Calculated properties

We ran r2SCAN on Re replacing Mo in MoNb<sub>7</sub> (I4/mmm, No. 139) (1 in 4) and found that its substitution energy E<sub>sub</sub> is -0.70 eV. When CrPd<sub>8</sub> (I4/mmm, No. 139) is calculated with r2SCAN (remark: not the ground state), the average volume per atom is 14.8 Å^3/atom. We ran r2SCAN+SOC on a neutral Zr vacancy (site 4 of 4) in HfZr4TiN6 (Pm) (24-atom cell) and found that its near-Fermi-level density of states (DOS, window half-width ≈ 0.4 eV) is 0.297 states/eV per atom. When the (110) surface of Hf2CrIn (P4/mmm) (9.2 Å film) is calculated with PBEsol, the surface energy σ is 1.96 J/m2. We ran mBEEF on a (110) film of Mg2Sc2MnS6 (about 10 Å thick (on the ordered crystal's own axes), with Te for the outermost S) and found that its ionization potential is 5.68 eV. When a neutral Ge vacancy (site 2 of 7) in C<sub>4</sub>Ge<sub>7</sub>Si (P3m1, No. 156) (36-atom cell) is calculated with r2SCAN+SOC, the near-Fermi-level density of states (DOS, window half-width ≈ 0.4 eV) is 0.147 states/eV per atom. We ran MACE-MPA-0 (machine-learned potential) on Hf<sub>3</sub>Se (I-4, No. 82) (remark: without LO-TO splitting) and found that its highest-frequency Γ mode without LO–TO splitting is 178 cm-1. When AgCsF<sub>6</sub>Zr (P312, No. 149) is calculated with HSE06, the cell length a is 6.226 Å and the unit-cell edge length c is 6.114 Å. We ran r2SCAN on a neutral Ni-on-Cr antisite in CrNiGe (Cmcm) (24-atom cell, from the pure elements) (remark: doubtful) and found that its formation energy is -0.05 eV. We ran r2SCAN on Sb replacing Al in B2 rhodium aluminide (1 in 16) and found that its substitution energy E<sub>sub</sub> is 3.35 eV. We ran SG4 on Pd replacing Cu in Cu<sub>3</sub>Sn (P6<sub>3</sub>/mmc, No. 194) (1 in 18) and found that its near-Fermi-level density of states (DOS, window half-width ≈ 0.4 eV) is 0.287 states/eV per atom. When FeSc2SiGe (Imm2) is calculated with MACE-MPA-0 (machine-learned potential), the excess enthalpy over a mechanical mixture of Immm FeSc<sub>2</sub>Si<sub>2</sub> and Immm FeSc<sub>2</sub>Ge<sub>2</sub> is 12.77 meV atom⁻¹. We ran r2SCAN on potassium lanthanum sulfide (R-3m, No. 166) and found that its average volume per atom is 29.2 Å^3/atom. In experiments on it, the volume is 28.79 Å³/atom (300 K, diffraction). We ran optB86b-vdW on HfTiAg2 (P4mm) and found that its near-Fermi-level density of states (DOS, window half-width ≈ 0.2 eV) is 0.592 states/eV per atom and its average band velocity magnitude at E<sub>F</sub> is 3.999 10⁵ m/s. When a (11-20)-oriented surface of AuC<sub>2</sub>Li (P-6m2, No. 187) (16.9 Å film) is calculated with HISS+SOC (remark: doubtful: it includes the strain energy of another functional's geometry), the surface energy σ is 0.26 J/m2. We ran r2SCAN+rVV10 on the (001) surface of NiVO4 (C2/m) (6.0 Å film) (remark: doubtful: it includes the strain energy of another functional's geometry) and found that its surface energy σ is 0.63 J/m2. We ran optB88-vdW on a (110)-oriented surface of Ge<sub>2</sub>Sn (Imma, No. 74) (11.9 Å film, hydrogen-capped) and found that its computed band gap E<sub>g</sub> is 0.76 eV. When ClCsK<sub>2</sub>O (P4/mbm, No. 127) is calculated with PBEsol (remark: doubtful), the orientationally averaged effective hole mass (harmonic average) is 0.825 mₑ. We ran r2SCAN on a (11-20)-oriented surface of CdHg<sub>4</sub>Se<sub>2</sub>Te<sub>3</sub> (R3m, No. 160) (9.0 Å film) (remark: doubtful: the cells may differ in a second way, such as a distortion that only some of them made, so their differences needn't come from the stated change) and found that its ionization potential is 5.36 eV. We ran HISS on a (010)-oriented surface of AsGa<sub>3</sub>InN<sub>3</sub> (Cm, No. 8) (5.2 Å film) and found that its ionization potential is 6.03 eV. When a (10-10)-oriented surface of AgSc<sub>6</sub>Te<sub>2</sub> (P-62m, No. 189) (20.2 Å film) is calculated with r2SCAN, the work function φ is 3.54 eV. We ran PBEsol on Ni replacing Fe in Fe<sub>3</sub>O<sub>14</sub>SbSi<sub>2</sub>Sr<sub>3</sub> (P321, No. 150) (1 in 6) (remark: not the ground state) and found that its computed HOMO-LUMO gap is 0.155 eV and its computed maximum bandgap in the neighbourhood of the Fermi energy is 0.219 eV. When a (100)-oriented surface of CdPb<sub>4</sub>Te<sub>5</sub> (C2/m, No. 12) (15.4 Å film) is calculated with r2SCAN, the surface energy σ is 0.36 J/m2. When La<sub>3</sub>NiPt<sub>2</sub>Sn<sub>2</sub>Zn (Amm2, No. 38) is calculated with r2SCAN, the formation enthalpy is -0.93 eV atom⁻¹.